crystal; symmetry; case; measured; functional; result
Al5C3N; P6_3/mmc; -; -; G0W0 from r2SCAN; "calculated minimum direct band gap (G0W0+SOC) 3.40 eV; calculated offset of the smallest direct gap above the band gap in G0W0 with SOC 0.74 eV"
Al2SnO5; Cmcm; Ba_Sn; -; r2SCAN, against HSE06's band edges; donor level below the CBM 3.54 eV
LaNi2Al3; P6/mmm; -; LaNi2Al3 (Cmcm): volume 17.06 Å³/atom (diffraction); r2SCAN; atomic volume 16.8 Å³/atom
iron antimonate (FeSbO4); Cmmm; O_i; -; r2SCAN+U; "binding energy of an extra oxygen atom to the host lattice -2.42 eV; effective volume of one added oxygen atom 7.5 Å^3; change in the cell's net magnetic moment due to a single oxygen interstitial 0.00 μ_B; absolute value of the volume change upon addition of a single oxygen atom 7.45 Å^3"
Pt5Cu4Ge; P4/m; -; -; r2SCAN; atomic volume 13.7 Å³/atom
Pt5Ge2 (100); C2/c; -; -; BEEF-vdW, on RPBE's structures; CO adsorption energy (BEEF-vdW) -1.00 eV
Fe5Co2; R-3m; -; -; OFR2; "maximum local magnetic moment 2.78 μ_B; saturation magnetization 2.44 T; abs(P(E_F)) 15 %; energetic preference for ferromagnetism over the lowest-lying alternative ordering 136 meV per magnetic atom"
ZrSnO3; I4/m; -; -; HSE06; calculated band-gap energy 2.51 eV
Mg4Ga7AlSn4N16; I-4; -; -; r2SCANh; heat of formation -0.60 eV per atom
AgCuAl2Te4; I-4; -; -; r2SCAN+rVV10; heat of formation -0.39 eV per atom
LiTi4N4; I4/m; -; -; r2SCAN+rVV10; "equilibrium crystal shape (ECS) elongation 1.06; flatness of the Wulff polyhedron 1; surface area fraction of the dominant form on the equilibrium crystal shape 35 %; weighted surface energy of the Wulff shape 1.74 J m⁻²; 5 nm particle formation energy -1.569 eV per atom; sphericity of the Wulff shape 0.85"
Ca2AsI (0001); R-3m; -; -; r2SCAN+rVV10; ionization energy 4.95 eV
Zr6P2O; C2/m; -; -; r2SCAN; atomic volume 17.8 Å³/atom
Hf7ZrO16; I-4m2; H_i; -; the study of a defect (r2SCAN, against HSE06's band edges); defect formation energy at mid-gap under the most favorable growth conditions 1.33 eV
Nb3W(PO4)6; R3; -; -; r2SCAN; atomic volume 14.4 Å³/atom
Hf3Se2; I4/mmm; (001) surface; -; r2SCAN; adsorption energy E_ads of H at the r2SCAN level 0.64 eV
SrZn4; Cmcm; no spin; -; r2SCAN; heat of formation -0.24 eV per atom
GdNi7O12; Im-3; -; -; r2SCAN; heat of formation -1.39 eV per atom
Pd5B (010); P2_1/c; -; -; r2SCAN; surface energy γ 1.57 J m⁻²
ZrTi2; P6/mmm; (11-21) surface; -; r2SCAN; vacuum work function 3.39 eV
TaPt6Zn; Fm-3m; -; -; r2SCAN; heat of formation -0.60 eV per atom
Co5Au3; Cmmm; -; -; r2SCAN; atomic volume 13.7 Å³/atom
Ag3P2O7; Imma; -; -; r2SCAN; "G 19 GPa; elastic modulus (E) 53 GPa"
Ga2SbP; I-42d; -; -; HSE06+D3; magnetic moment per atom 0.00 μB per atom
defect chalcopyrite zinc gallium selenide; -; -; -; r2SCAN+rVV10; atomic volume 23.8 Å³/atom
Pr3CoC4 (510); C2/m; spin-restricted; -; r2SCAN; surface energy γ 1.08 J m⁻²
Sc2OsSn; P4/mmm; -; -; r2SCAN; bulk elastic modulus 96 GPa
hexagonal barium cobaltite (10-10); -; -; -; r2SCAN; vacuum work function 3.34 eV
HfV3O9; Cc; -; -; r2SCAN+U; atomic volume 13.7 Å³/atom
Ag2BeSiTe4; I-4; -; -; HSE06; "calculated min. direct gap 1.86 eV; calculated band-gap energy (incl. SOC) 1.50 eV"
PbZrO4; I4_1/a; -; -; G0W0 with spin-orbit coupling; calculated band-gap energy 3.06 eV
Ti4CH3; R-3m; -; -; r2SCAN; magnetic moment per atom 0.00 μB per atom